DFT results

compound; space group; case; method; remark; result; measured
GeSi₅; P3m1, trigonal; +1% uniaxial strain along [0001]; Tersoff (force field); -; "E_strain 1.045 meV per atom; longitudinal stress in uniaxial tension (+) or compression (−) 1.642 GPa"; -
SnPb₂S₂Te; Imm2, orthorhombic; -; DFT (PBEsol); -; "a-axis lattice constant 4.250 Å; lattice parameter b 6.104 Å; unit-cell edge length c 12.79 Å; ρ_calc 7.255 g/cc; mean nearest-neighbor separation 2.930 Å"; -
AlB₇N₈; Imm2, orthorhombic; -; SCAN; doubtful: it includes the strain energy of another functional's geometry; ΔE_f -1.16 eV/atom; -
La₂BiAlO₆ (lanthanum bismuth aluminum oxide); I4/m, tetragonal; -; BLYP; -; effective mass of electrons 1.00 mₑ; -
TaPtSi2; Pmn21; -; PET-OMAD-S (machine-learned potential); without LO-TO splitting; top zone-centre optical mode 400 cm⁻¹; -
Ta-Ru-Co-Al compound TaRuCoAl; P4mm, tetragonal; -; DFT (PBEsol); -; "elastic tensor component C13 149.6 GPa; elastic tensor component C33 393.9 GPa; elastic tensor component C44 89.23 GPa; Poisson's ratio (Voigt–Reuss–Hill average) 0.314; polycrystalline longitudinal sound velocity 5.609 km/s; polycrystalline shear wave velocity 2.922 km/s"; -
PtPdGeSi; Pm, monoclinic; -; r2SCAN meta-GGA; -; ΔE_f -0.52 eV/atom; -
LiBr; Pm-3m; -; vdW-DF2; -; energy relative to the rock-salt phase 267.9 meV per atom; -
WMoN2; P-6m2; P-6m2 order with 6% unlike pairs; DFT (PBEsol); -; ΔE_f -0.52 eV/atom; -
ordered W₀.₅Mo₀.₅S₁.₇₅Se₀.₂₅; Pm, monoclinic; -1.5% biaxial strain in the (001) plane; PBE+D3(BJ); doubtful; effective mass of electrons 0.59 mₑ; -
ordered PbZr₀.₅Ti₀.₅O₃; P4/mmm, tetragonal; at 2.5 GPa; DFT (PBEsol); -; calculated smallest valence-to-conduction band gap at the same k-point 1.603 eV; -
Li-Cd compound Li₃Cd; Fm3̄m, cubic; -; MACE-MPA-0 (machine-learned potential); -; "shear modulus (VRH average) 11.58 GPa; E_VRH 28.81 GPa; elastic tensor component C11 23.65 GPa; elastic tensor component C12 16.25 GPa; elastic tensor component C44 23.66 GPa; Poisson's ratio (Voigt–Reuss–Hill average) 0.243"; -
Ge5Si9; R3m; -3% biaxial strain in the (10-10) plane; DFT (PBE); -; "E_strain 22.76 meV per atom; average in-plane normal stress (+ tensile, − compressive) -5.842 GPa"; -
PbGeBiAs; R3m, rhombohedral; +0.75% biaxial strain in the (10-10) plane; rev-vdW-DF2; -; "unit-cell edge length c 30.11 Å; ρ_calc 7.984 g/cc; mean nearest-neighbor separation 2.684 Å; minimum first-shell coordination distance d_min of Ge 2.447 Å; longest center-to-vertex distance in the Ge coordination polyhedron 2.453 Å; ε_⊥ (normal to the (101̄0) plane) -0.489 %"; -
AuSbPI; Pmc21; -; r²SCAN+D3(BJ); -; density of states within about 0.2 eV of the Fermi energy 0.476 states/eV per atom; -
Ta₂VSi₆ (tantalum vanadium silicide); C222, orthorhombic; -; DFT (PBEsol); -; ΔE_f -0.57 eV/atom; -
Pd-Fe-Zn compound PdFeZn₂; P4/mmm, tetragonal; -; SevenNet-0 (machine-learned potential); doubtful: it relaxed to a cell whose proportions differ from the given one's by over 8%; bulk modulus B_0 130 GPa; -
ordered In₀.₇₅Ga₀.₂₅Te₀.₅Se₀.₅; P3m1, trigonal; +3% biaxial strain in the (0001) plane; HSE06@PBE; doubtful: the step to a band edge, which was taken from another method's bands, may not hold here; calculated VBM–CBM gap 0.00 eV; -
TiMoSe₄ (titanium molybdenum selenide); P6̄m2, hexagonal; at 6 GPa; rev-vdW-DF2; -; density of states at the Fermi energy 0.282 states/eV per atom; -
calcite-type sodium nitrate; -; -; r2SCAN meta-GGA; -; cell volume per atom 12.0 A^3/atom; volume = 12.69 Å³/atom (diffraction)
SbInS₂Te; Imm2, orthorhombic; -; DFT (PBEsol); doubtful: the gap is so narrow that the bands may be inverted; effective mass of electrons 0.51 mₑ; -
In₂GaBN₄; Cm, monoclinic; at 4 GPa; DFT (PBE); -; calculated VBM–CBM gap 0.40 eV; -
ordered Na₀.₅Li₀.₅S; P6₃/mmc, hexagonal; -1.6% uniaxial strain along [1-100]; RPBE; doubtful: the differences between the cells may be largely numerical noise or rounding; effective mass of electrons 0.44 mₑ; -
Pb3Hf2S7; I4/mmm; -; DFT-LDA; -; calculated VBM–CBM gap 0.46 eV; -
ZnNiSb2; P-3m1; on the lattice of AuNiSb2; DFT (PBE); -; "mean nearest-neighbor separation 2.687 Å; average distance from the Zn site to its 8 nearest neighbors 2.866 Å"; -
Ag-Cu-Al compound Ag₄CuAl₅; P6̄m2, hexagonal; -2.25% uniaxial strain along [0001], other dimensions held; DFT-LDA; -; density of states within about 0.2 eV of the Fermi energy 0.266 states/eV per atom; -
BiSbTe₃; -; 2D sheet; DFT (PBEsol); -; average in-plane Young's modulus Y_2D 54.69 N/m; -
TiTaRuCo; Pmmm; -; r2SCAN meta-GGA; -; net magnetic moment μ 0.43 μB/atom; -
Cs₃P (cesium phosphide); Fm3̄m, cubic; at 2 GPa; DFT-LDA; -; "a-axis lattice constant 8.143 Å; ρ_calc 5.286 g/cc; mean nearest-neighbor separation 3.526 Å; average distance from the P site to its 8 nearest neighbors 3.526 Å"; -
Hf₄Ti₄CN₇; Amm2, orthorhombic; at 5 GPa; DFT (PBEsol); -; density of states within about 0.4 eV of the Fermi energy 0.324 states/eV per atom; -
ordered Hf₀.₂₅Zr₀.₇₅O₂; Amm2, orthorhombic; +0.75% uniaxial strain along [010]; HSE06@PBE; -; calculated smallest valence-to-conduction band gap at the same k-point 6.194 eV; -
NiVAsO6; Cc; -; BLYP+U; -; net magnetic moment μ 0.22 μB/atom; -